{"compound": "Sr7Cu16SnO24", "space_group": "Pmm2", "method": "r2SCANh", "volume [Å³ per atom]": 13.3}
{"compound": "Li₆N₅ScZr₂", "space_group": "#8", "method": "r2SCANh", "volume [Å³ per atom]": 10.9}
{"compound": "O₃₂Rh₁₆Sr₅", "space_group": "#10", "method": "r²SCAN", "remark": "the magnetic order is undecided", "largest atomic moment [μB]": 0.18, "magnetisation [T]": 0.07, "size of the spin polarisation at Fermi level [%]": 56, "lead of parallel spins over the best other order [meV per magnetic atom]": 0.0}
{"compound": "B₂CrMo", "space_group": "#109", "method": "DFT-LDA", "volume [Å³ per atom]": 9.0}
{"compound": "Li₂MgO₂", "space_group": "#164", "system": "(112̄0) surface, atoms: as cut", "method": "band alignment in G0W0 (on r2SCAN's bands)", "ionisation energy by G0W0 [eV]": 7.46, "electron affinity by G0W0 [eV]": -0.97}
{"compound": "Ag₂Cl₂Pt₂Sb₄Sr₅", "space_group": "#166", "method": "r2SCAN+rVV10", "shear modulus [GPa]": 25, "Young's modulus [GPa]": 64}
{"compound": "cubic antiperovskite INa₃O", "method": "r²SCAN", "volume [Å³ per atom]": 20.3}
{"compound": "BeZn15", "space_group": "P-6m2", "system": "face: (0 0 1)", "method": "r2SCAN+rVV10", "share of the equilibrium shape on {0001} [%]": 39}
{"compound": "LiSe₂Si", "space_group": "#2", "method": "the study of doping limits (r2SCAN, against HSE06's band edges)", "n-type doping limit below the conduction-band bottom [eV]": 0.72, "p-type doping limit above the valence-band top [eV]": 0.85, "lower doping limit [eV]": 0.72}
{"compound": "CsNb₁₆Si₄Te₁₆", "space_group": "#83", "method": "r2SCAN+rVV10", "shear modulus [GPa]": 14, "Young's modulus [GPa]": 35}
{"compound": "ThNi3", "space_group": "P63/mmc", "method": "r2SCAN+rVV10", "volume [Å³ per atom]": 15.0}
{"compound": "Ir₅Si₄", "space_group": "#83", "system": "(111) surface", "method": "r²SCAN", "work function [eV]": 4.92}
{"compound": "GeO₅Y₂", "space_group": "#15", "method": "r²SCAN", "density [g/cm³]": 4.84, "energy above competing phases [meV/atom]": 2, "cohesive energy [eV/atom]": 6.44, "measured": "GeO5Y2 (phase not stated): density 4.83 g/cm³"}
{"compound": "Zn₅Zr", "space_group": "#216", "method": "r²SCAN", "density [g/cm³]": 7.39, "energy above competing phases [meV/atom]": 221, "cohesive energy [eV/atom]": 2.21, "states at Fermi level [per eV per atom]": 0.49}
{"compound": "Sr3SnS", "space_group": "Pnma", "system": "interstitial H", "method": "r2SCAN+rVV10, against HSE06's band edges", "defect's donor level, below the conduction-band bottom [eV]": 0.87, "defect's acceptor level, above the valence-band top [eV]": 0.32, "defect's deepest level, from the nearer band edge [eV]": 0.32, "formation energy of interstitial H⁺ at the valence-band top [eV]": 0.34}
{"compound": "ErNb₄Se₈", "space_group": "#187", "method": "r2SCAN+rVV10", "formation energy [eV per atom]": -1.26}
{"compound": "LaY2Ag3F12", "space_group": "P3", "method": "derived from HSE06, and from the study of self-trapping (r2SCAN, with the carrier's self-interaction removed), with any spin-orbit correction", "calculated band gap, with any spin-orbit shift, less the depth of the self-trapped hole's level [eV]": 1.17}
{"compound": "Gd₂La₄O₉", "space_group": "#12", "method": "HSE", "remark": "the magnetic order is undecided", "largest atomic moment [μB]": 6.85, "magnetisation [T]": 0.00, "lead of parallel spins over the best other order [meV per magnetic atom]": -1}
{"compound": "Ta2ReN", "space_group": "R-3m", "system": "(10-14) surface", "method": "r²SCAN", "surface energy [J/m²]": 1.97}
{"compound": "Ba5SrMg2Si4O16", "space_group": "P2", "system": "(001) surface, another cut", "method": "r²SCAN", "remark": "may be polar", "surface energy [J/m²]": 1.90}
{"compound": "rock-salt CaS", "method": "r2SCAN+rVV10", "density [g/cm³]": 2.63, "energy above competing phases [meV/atom]": -400, "cohesive energy [eV/atom]": 5.13, "measured": "density 2.59 g/cm³ (cubic, 298 K), cohesive energy 219.1 kcal/mol (rock salt)"}
{"compound": "Cs₂F₆OY₂", "space_group": "#71", "method": "HSE", "formation energy [eV per atom]": -3.63}
{"compound": "Cu₂KLaS₆Sb₂", "space_group": "#31", "method": "r2SCAN+rVV10", "calculated band gap [eV]": 1.16}
{"compound": "GeSi3C4", "space_group": "Pmn21", "system": "(210) surface", "method": "r2SCAN+rVV10", "surface energy [J/m²]": 2.69}
{"compound": "Zr4Au2C3", "space_group": "P-3m1", "method": "r²SCAN", "formation energy [eV per atom]": -0.82}
{"compound": "TlLaCu6Al8O24", "space_group": "Pm-3", "method": "r²SCAN", "shear modulus [GPa]": 138, "Young's modulus [GPa]": 345}
{"compound": "NaBC", "space_group": "P63/mmc", "method": "HSE", "calculated band gap [eV]": 1.81}
{"compound": "Hf₃Hg₂N₅PbSc₃", "space_group": "#156", "method": "r²SCAN", "volume [Å³ per atom]": 15.1}
{"compound": "CoPt₂", "space_group": "#139", "method": "r²SCAN", "shear modulus [GPa]": 99, "Young's modulus [GPa]": 261}
{"compound": "AlBeLiS₄Zn", "space_group": "#7", "system": "(010) surface", "method": "r²SCAN", "surface energy [J/m²]": 0.49}
{"compound": "AlAs₃Ga₂Ge₃O₁₈", "space_group": "#149", "system": "(0001) surface", "method": "r²SCAN", "semilocal ionisation energy [eV]": 9.58, "semilocal electron affinity [eV]": 6.74}
{"compound": "NbO₃Sr", "space_group": "#14", "method": "r²SCAN", "volume [Å³ per atom]": 13.2, "measured": "NbO3Sr (Pnma): volume 13.07 Å³/atom (diffraction)"}